Calculated properties

We ran PBEsol+DMFT on CoIn6 in P4/mmm (-2% uniaxial strain along [100]) and found that its largest persistent d-electron local moment in the paramagnet is 0.330 μB, its maximum short-time (τ = 0) d-shell moment is 1.422 μB and its quasiparticle mass enhancement is 1.278.
When monoclinic Pd5PtSn8 in P2/m (shear strain of +3.6% between the [001] and [010] directions) is calculated with OFR2, the density of states within about 0.4 eV of the Fermi energy is 0.362 states/eV per atom.
When trigonal HgZn5Se4Te2 in P31m is calculated with mTASK, the calculated band gap is 1.69 eV.
We ran rVV10 on cubic MnCo2Ge in Fm-3m and found that its density of states within about 0.2 eV of the Fermi energy is 0.318 states/eV per atom, its Fermi-surface average of v_F is 5.058 10⁵ m/s, its spin polarisation of the electronic states near the Fermi level is 99.16 % and its highest spin moment of any atom is 2.948 μB. Experimentally, it has an ordered moment of 3.25 μB (for Mn, XMCD).
We ran GGA-PBEsol on orthorhombic Sb2TeO6 in Cmce and found that its CBM effective mass is 0.40 m0.
We ran TASK on trigonal ZrNbSnS6 in P-31c and found that its density of states within about 0.4 eV of the Fermi energy is 0.233 states/eV per atom.
When L21 TiCu2Al (-2.4% isotropic strain within the (111) plane) is calculated with EAM (force field), the E_strain is 9.346 meV per atom and the average in-plane normal stress (+ tensile, − compressive) is -4.591 GPa.
We ran r²SCAN on monoclinic Cu2SnTe3 in Cc (ordered, space group Cc) and found that its density of states within about 0.4 eV of the Fermi energy is 0.183 states/eV per atom and its total energy with respect to the Imm2-ordered phase is 1.199 meV per atom.
We ran optB88-vdW on RbMgIrCl6 in P312 and found that its calculated E_g^dir is 2.356 eV.
We ran r²SCAN on triclinic ordered Hf3Te0.75S0.25 in P1 (+1.2% isotropic strain within the (001) plane) and found that its longest Hf–X distance (X = first-shell neighbor) is 3.623 Å and its out-of-plane strain ε_⊥ for the (001) orientation is -0.832 %.
When MoCo2Cu in I4/mmm is calculated with LDA (VWN), the calculated band gap is 0.00 eV.
When orthorhombic Ti6Nb3FeRu2 in Cmmm (-3% strain applied along the [100] axis) is calculated with r2SCAN+SOC, the calculated band gap is 0.00 eV.
When hexagonal Zr3VSb2As2 in P-6m2 is calculated with SevenNet-0 (machine-learned potential), the mean atomic volume is 21.4 Å³/atom.
We ran r²SCAN on monoclinic YSc2In2N5 in C2/m and found that its E_f is -1.24 eV atom⁻¹.
When monoclinic Mn6ZnSn in Pm (at 2 gigapascals) is calculated with GGA-PBEsol, the magnetic moment per atom is 0.02 μB/atom.
We ran DD-PBE0 on ZnO2 in Pa-3 (+1% uniaxial strain along [110]) and found that its photon energy at which the absorption coefficient reaches 10 μm⁻¹ is 5.311 eV, its optical reflectivity at a wavelength of 589 nm is 8.396 %, its 589 nm refractive index is 1.816, its extinction coefficient at 589 nm is 0.000, its 193 nm refractive index is 1.996 and its extinction coefficient at 193 nm is 0.272.
We ran r²SCAN on orthorhombic GaB3N4 in Imm2 and found that its CBM effective mass is 0.61 m0.
We ran rVV10 on triclinic C4H5Br3O3 in P-1 (at 6 gigapascals) (remark: doubtful) and found that its hole conductivity effective mass (directional harmonic mean) is 2.029 m0.
We ran MACE-MPA-0+D3(BJ) (machine-learned potential) on trigonal CuAlF6 in P-3 (-0.8% isotropic strain within the (0001) plane) and found that its E_strain is 0.283 meV per atom and its average in-plane normal stress (+ tensile, − compressive) is -0.497 GPa.
We ran r2SCAN+D3(BJ) on InSbS3 in P3m1 and found that its mean atomic volume is 23.4 Å³/atom.
We ran r²SCAN on tetragonal FeNi12Ag3 in P4/mmm and found that its density of states within about 0.4 eV of the Fermi energy is 0.963 states/eV per atom, its spin polarisation of the electronic states near the Fermi level is -68.38 % and its highest spin moment of any atom is 3.098 μB.
When cubic LaAlO3 (-1% isotropic strain within the (001) plane) is calculated with HSE06@PBE, the calculated E_g^dir is 5.198 eV. In the lab, unstrained LaAlO3 (R-3c) shows a band gap of 5.6 eV (single crystal, optical measurement).
When Cu3Au-type Ni3Sn (+1% isotropic strain within the (001) plane) is calculated with GGA-PBEsol, the mean atomic volume is 12.5 Å³/atom. Experiment gives unstrained Ni3Sn (Pm-3m) a volume of 13.03 Å³/atom (diffraction).
When orthorhombic LaCu2BiO2Se2 in Cmm2 is calculated with HSE, the calculated E_g^dir is 1.891 eV and the median optical transition energy is 5.872 eV.